DFT results

Crystal  Space group  Case  Method  Remark  Result  experiment
VCo5 intermetallic  No. 12  -  r²SCAN  doubtful  DOS near EF (about ±0.4 eV) 0.858 states/eV per atom; spin polarisation in the vicinity of the Fermi level -52.00 %; maximum local spin moment 1.772 μB  -
chalcopyrite zinc germanium arsenide  -  Ni_Ge, 1 in 8  HSE06  doubtful: it includes the strain energy of another functional's geometry  substitution energy 1.75 eV  -
Ge8S3Te5  Cm  neutral S-on-Ge antisite (site 3 of 5), 32-atom cell, from the pure elements  HSE06  doubtful: it includes the strain energy of another functional's geometry  defect formation enthalpy ΔHf 1.45 eV  -
In5Sn2Bi4 intermetallic  No. 10  Vac_In^{0} (site 2 of 3), 33-atom cell  r2SCAN-L  doubtful  DOS near EF (about ±0.4 eV) 0.488 states/eV per atom  -
barium gold aluminum silicide Ba2Au2Al6Si3  No. 107  Vac_Si^{0} (site 2 of 3), 26-atom cell, from the pure elements  r²SCAN  -  defect formation enthalpy ΔHf 0.82 eV  -
RuCo4Ni3 intermetallic  No. 25  (110) slab, 8.1 Å film  r²SCAN  doubtful  γ_surf 2.17 J/m²  -
magnesium palladium telluride MgPd7Te2  No. 139  Vac_Pd^{0} (8-fold site), 30-atom cell  PBEsol  -  DOS near EF (about ±0.4 eV) 0.474 states/eV per atom  -
zinc aluminate spinel  No. 227  Pb_Zn, 1 in 4  HSE06  -  cell length a 8.246 Å; average bond length at the dopant site (4 nearest neighbors) 2.195 Å; volume change per atom 6.269 %  -
ordered GaSb0.5As0.5  No. 65  -  LDA  -  volume per atom 26.7 Å³/atom  -
Rb2PdF2Cl2  No. 65  Cl_i^{0}, 28-atom cell  HSE06  doubtful  calculated largest spacing between adjacent energy levels near the Fermi level 1.348 eV  -
scandium aluminum nitride ScAl5N6  No. 157  Vac_Al^{0} (site 1 of 2), 36-atom cell  r²SCAN  -  total spin moment ms of the cell 3 μB; maximum local spin moment 0.623 μB  -
ordered AlP0.875As0.125  No. 38  Vac_P^{0} (site 2 of 5), 32-atom cell  r²SCAN  -  mean radial displacement of the defect's first coordination shell (positive outward) -0.154 Å; maximum atomic displacement in the host lattice 0.170 Å  -
MgCd3S3Se  No. 156  -  r2SCAN+SOC  doubtful: it includes the strain energy of another functional's geometry  E_form -1.00 eV per atom  -
(001)-oriented Pb3SeTe2 surface  No. 129  18.8 Å film  r²SCAN  -  ionization potential 4.63 eV  -
YMnAlS4  Imma  -  PBEsol+DMFT  not the ground state  highest long-lived on-site d-electron moment in the paramagnetic (PM) phase 4.497 μB; max. instantaneous d moment 4.541 μB  -
Zr2NiCu intermetallic  No. 11  (001) slab, 11.9 Å film  vdW-DF3-opt1  -  work function 3.35 eV  -
Pt2NiCu3 intermetallic  No. 12  (100) slab, 7.8 Å film  HSE06  -  DOS near EF (about ±0.2 eV) 0.370 states/eV per atom  -
Ga5AlSn intermetallic  No. 123  In_Sn, 1 in 4  r²SCAN  -  cell length a 4.040 Å; unit-cell parameter c 8.403 Å; average bond length at the dopant site (8 nearest neighbors) 2.965 Å; volume change per atom -0.350 %  -
beta-zirconium monosilicide  -  -  optB88-vdW  -  DOS near EF (about ±0.4 eV) 0.350 states/eV per atom  -
SrMg2In6 intermetallic  No. 71  (100) slab, 6.7 Å film  PBEsol  doubtful: the cells may differ in a second way, such as a distortion that only some of them made, so their differences needn't come from the stated change  DOS near EF (about ±0.2 eV) 0.548 states/eV per atom  -
TaIr3 intermetallic  No. 166  (0001) slab, 4.5 Å film  SevenNet-0 (machine-learned potential)  -  γ_surf 1.61 J/m²  -
La8CuSn2 intermetallic  No. 2  (010) slab, 6.4 Å film  SG4  -  work function 3.10 eV  -
V3Cr5 intermetallic  No. 123  -  LDA  doubtful: it includes the strain energy of another functional's geometry  E_form -0.07 eV per atom  -
wurtzite indium(III) phosphide  -  Ni_In, 1 in 18  DD-r2SCANH  -  calculated largest spacing between adjacent energy levels near the Fermi level 0.493 eV  InP (P63mc): band gap = 1.42 eV (nanostructure, 300 K, photoluminescence)
Ti2Mn8AlGa intermetallic  No. 115  -  vdW-DF2  -  DOS near EF (about ±0.4 eV) 1.280 states/eV per atom  -
Mg6ZnAl  P-6m2  neutral Al-on-Zn antisite, 48-atom cell  LDA  -  DOS near EF (about ±0.4 eV) 0.387 states/eV per atom  -
Hg2Zn2S3Te  P3m1  (11-20) surface, 4.0 Å film  HSE06  -  calculated electronic band gap 2.92 eV  -
TiNbNi  Ima2  (010) surface, 9.1 Å film  PBEsol  -  DOS near EF (about ±0.2 eV) 1.206 states/eV per atom  -
thallium palladium selenide Tl2Pd3Se4  No. 69  -  PBEsol  without LO-TO splitting  highest-frequency Γ mode without LO–TO splitting 253 cm^-1  -
CaNi4Sn6 intermetallic  No. 121  -  MACE-MPA-0 (machine-learned potential)  -  elastic constant C44 33.25 GPa; νH 0.316; longitudinal wave speed cL in a polycrystal 4.086 km s⁻¹; polycrystalline transverse sound velocity 2.120 km s⁻¹; Debye characteristic temperature from elastic data 260.4 K  -
strontium rhodium cobalt arsenide SrRhCoAs2  No. 119  (100) slab, 3.9 Å film  PBEsol  -  net spin moment 0.18 μB/atom  -
BaPtPdIn2 intermetallic  No. 129  (100) slab, 4.7 Å film  WC  doubtful  DOS near EF (about ±0.2 eV) 0.458 states/eV per atom  -